formula	space group	system	method	remark	result	experimental value
In5GaNP4As	R3	-	PET-OMAD-S (machine-learned potential)	-	volume 23.0 Å³ per atom	-
Ba2CrFO3 (100) surface	P4/nmm	5.9 Å thick layer	r²SCAN	-	surface energy 0.97 J/m²	-
beta-NTa2	-	Ta-site Sb, sublattice concentration 1/18	HSE	-	substitution energy 4.54 eV	-
AsS4Ti	P2/m	isolated sheet, 2 layers thick	rev-vdW-DF2	-	work function 6.32 eV	-
Mo2O6V (001) surface	P4_2/mnm	4.2 Å thick layer	PBEsol+DMFT	-	largest lasting moment of a d shell in the paramagnet 2.889 μB; largest instantaneous moment of a d shell 2.984 μB	-
Ir8Ni3	C2/m	-	GGA-PBEsol	-	calculated band gap 0.00 eV	-
AlFe2W (110) surface	P4/mmm	12.1 Å thick layer	HSE	-	calculated band gap 0.00 eV	-
Ag3BaIn3Sr2Y3	Imm2	-	r²SCAN	-	density of states within about 0.4 eV of the Fermi level 0.603 states/eV per atom	-
AuPdTi4V2	Pm	-	GGA-PBEsol	-	density of states within about 0.4 eV of the Fermi level 0.998 states/eV per atom; energy of mixing from Ti2VAu and Ti2VPd in the Ama2 structure 0.248 meV/atom	-
InMgPt	F-43m	-	MS-PBEl	-	calculated band gap 0.00 eV	-
As3Ga2In3P2	Cm	-	HSE	-	calculated widest gap near the Fermi level 0.956 eV; calculated gap between filled and empty levels 0.956 eV	-
Ti4CrCN4	R-3m	neutral N-on-C antisite, 40-atom cell	r²SCAN	-	density of states within about 0.4 eV of the Fermi level 0.367 states/eV per atom; spin polarisation near the Fermi level -10.37 %; net spin moment of the cell 8.403 μB; largest spin moment on one atom 2.369 μB	-
SSeTlY	P6_3mc	-	HSE	-	calculated band gap 1.93 eV	-
Pt4NiAu	P4/mmm	(101) surface, 10.7 Å film	mBEEF	-	magnetic moment 0.28 μB per atom	-
Co4Cu	I4/m	-	MEAM (force field)	-	elastic constant C44 87.29 GPa; Poisson's ratio (Hill average) 0.314; longitudinal speed of sound in a polycrystal 5.490 km/s; transverse speed of sound in a polycrystal 2.861 km/s; elastic Debye temperature 424.1 K	-
As2Zn	P2_1/c	As-site Mn (site 3 of 4), sublattice concentration 1/16	HSE	-	calculated widest gap near the Fermi level 0.654 eV; calculated gap between filled and empty levels 0.654 eV; net spin moment of the cell 4 μB; largest spin moment on one atom 4.223 μB	undoped As2Zn (monoclinic, P21/c): band gap = 1.05 eV (exciton optical spectroscopy)
HfZrSi4	P-1	-	GGA-PBEsol	-	volume 16.1 Å³ per atom	-
B3CoFeNi	Cm	-	r²SCAN	-	density of states within about 0.4 eV of the Fermi level 0.398 states/eV per atom; spin polarisation near the Fermi level -6.03 %; largest spin moment on one atom 1.645 μB	-
Hg3S4Se4Zn5	Pm	neutral Hg-on-Zn antisite defect (site 4 of 5), relative to the pure elements, supercell of 32 atoms	SCAN+rVV10	doubtful: it includes the strain energy of another functional's geometry	formation energy 1.27 eV	-
Cd3SSe2TeZn	Amm2	-	GGA-PBEsol	-	calculated band gap 0.00 eV	-
B4PAsSb2	I-42m	neutral Sb-on-As antisite, 32-atom cell	GGA-PBEsol	-	calculated widest gap near the Fermi level 0.596 eV; calculated gap between filled and empty levels 0.596 eV	-
UAsS	I4/mmm	-	rVV10	-	density of states within about 0.4 eV of the Fermi level 1.505 states/eV per atom; spin polarisation near the Fermi level 71.14 %; largest spin moment on one atom 1.851 μB	UAsS (P4/nmm): ordered moment = 1.24 μB (for U, 4 K, neutron powder diffraction)
enargite-type Cu3S4Sb	-	Cu-site Al (site 2 of 2), sublattice concentration 1/12	PET-OMAD-S (machine-learned potential)	-	substitution energy -1.52 eV	-
F6LuRb3	C2/m	-	r²SCAN	-	formation energy -3.54 eV per atom	-